TiSrO3 (P4mm) by DFT (r2SCAN) → volume 12.0 Å³ per atom [experimental value: TiSrO3 (Pm-3m): volume 11.85 Å³/atom (diffraction)]